[r2SCAN] zirconium(IV) nitride (Zr₃N₄) (P4/mmm): volume per atom = 13.3 Å3/atom; vs experimental value: Zr3N4 (I-43d): volume 10.94 Å³/atom (diffraction)
[HSE06] Sc₂Sr₃O₅Cl₂ (I4mm): volume per atom = 18.8 Å3/atom
[r2SCAN+U] sodium ferrite (NaFeO₂) (Fd3̄m): volume per atom = 18.7 Å3/atom; vs experimental value: NaFeO2 (Pna21): volume 13.60 Å³/atom (diffraction)
[r2SCAN] YFe4B12 (Immm): total magnetic moment per atom = 0.00 μB/atom
[r2SCAN] Y2Fe11Si6 (R-3m): maximum on-site magnetic moment = 2.84 μ_B, net magnetization = 0.00 T, Fermi-level spin polarization magnitude = 0.0 %, energy of the lowest non-ferromagnetic order relative to the ferromagnetic state = -29.8 meV per magnetic atom
[PBE] MoNbC₂ (R3̄m): volume per atom = 10.8 Å3/atom
[r2SCANh] Na3Li3OS2 (I-4m2): calculated band gap = 3.65 eV
[r2SCAN] Pt₃Bi₃O₁₁ (Pn3̄): enthalpy of formation = -0.99 eV atom⁻¹
[HSE06] CsK2As (Fm-3m): calculated minimum direct band gap = 1.73 eV
[PBEsol+DMFT at 600 K with U = 7.4 eV and a fixed double counting] BeCo₂ (I4/mcm), u: 7.4, double counting: fixed, kelvin: 600: DMFT magnetic-ion character of the band-edge states (lesser of the two edge values, 0 if there is no gap or a broad band defines it) = 0.0 %
[r2SCAN] K2Fe2O(BO3)2 (P321): maximum on-site magnetic moment = 3.57 μ_B, net magnetization = 0.00 T, energy of the lowest non-ferromagnetic order relative to the ferromagnetic state = -196 meV per magnetic atom
[HSE06] ZrHfSr₂O₆ (I4/m): enthalpy of formation = -3.43 eV atom⁻¹
[AFQMC on cohesion (against r2SCAN+rVV10)] CdKAs (P4/nmm): AFQMC correction to the cohesive energy = -0.22 eV atom⁻¹
[HSEsol] La₂BaSe₄ (C2/m): enthalpy of formation = -2.26 eV atom⁻¹
[r2SCAN] Mg2NbN3 (P-3m1): mass per unit volume = 4.69 g/cm^3, energy above the convex hull of competing phases = 219 meV atom⁻¹, E_coh = 5.06 eV atom⁻¹, density of states at the Fermi level = 0.32 per eV per atom
[r2SCAN] SrTa2O6 (P63/mcm): ε∞ (r2SCAN) = 3.74